Simulation summary

r2SCAN meta-GGA predicts that Ag in Fm-3m has a mean atomic volume of 17.4 Å3/atom. In experiments on it, the volume is 17.06 Å³/atom (diffraction). DFT (PBE) predicts that Hg3CdS2Te2 in P4/mmm (at 1.5 GPa) has a mean atomic volume of 25.0 Å3/atom.